Computed values

V5Ir (Cmmm); DFT-PBEsol; lowest zone-center optical phonon frequency (negative if imaginary) 145.6 cm^-1
CaScCu2Ge2 (P-3m1); DFT-PBEsol; density of states within about 0.2 eV of the Fermi energy 0.401 states/eV per atom; Hill-averaged shear modulus G<sub>H</sub> 51.68 GPa; Hill Young's modulus E<sub>H</sub> 127.3 GPa; elastic tensor component C<sub>11</sub> 195.2 GPa; elastic tensor component C<sub>12</sub> 47.86 GPa; elastic tensor component C<sub>13</sub> 42.16 GPa
AsGa<sub>6</sub>N<sub>2</sub>P<sub>3</sub> (P3m1), under biaxial strain of +3% in the (0001) plane, other dimensions fixed; DFT-PBEsol; lowest zone-center optical phonon frequency (negative if imaginary) 44.57 cm^-1
BC<sub>2</sub>Mg<sub>2</sub> (I4/mmm); optB86b-vdW; atomic volume 12 Å³/atom
Ag<sub>8</sub>CuNi (Cmmm), -1.5% biaxial strain parallel to (001); DFT-r2SCAN; density of states within about 0.2 eV of the Fermi energy 0.310 states/eV per atom; ΔE vs. the undeformed cell 2.738 meV per atom; half-trace of the in-plane stress tensor (compression negative) -1.874 GPa
Al<sub>2</sub>N<sub>3</sub>P<sub>3</sub>Si<sub>2</sub>Sr<sub>2</sub> (P1); PET-OMAD-S (machine-learned potential); incompressibility 104 GPa
Ga<sub>2</sub>Se<sub>2</sub>Te (I4<sub>1</sub>md), -4.5% biaxial strain parallel to (110); DFT-r2SCAN; atomic volume 28 Å³/atom [experiment: unstrained Ga2Se2Te (I41md): volume 28.26 Å³/atom (diffraction)]
NiRu<sub>2</sub> (P-3m1), under biaxial strain of +2.4% in the (0001) plane, other dimensions fixed; DFT-r2SCAN; intrinsic resistivity at 300 K 23 micro-ohm cm
CdMg<sub>2</sub>O<sub>4</sub>Zn (I-42m), +0.8% biaxial strain parallel to (001); r²SCAN+D3(BJ); lowest zone-center optical phonon frequency (negative if imaginary) 129.3 cm^-1; mean clamped-ion dielectric constant 3.684; n<sub>avg</sub> (long-wavelength limit, mean over directions) 1.919
Ba2Cu3AgO4 (C2/m), at 4.5 GPa; DFT-HSE06 (remark: without LO-TO splitting); ω<sub>max</sub>(Γ) 639 cm^-1
NOS<sub>2</sub> (P-1); r²SCAN+D3(BJ) (remark: doubtful); lattice parameter a 4.097 Å
BaCaAu2Sb2 (P-3m1); PET-MAD-S 1.6 (machine-learned potential); incompressibility 54 GPa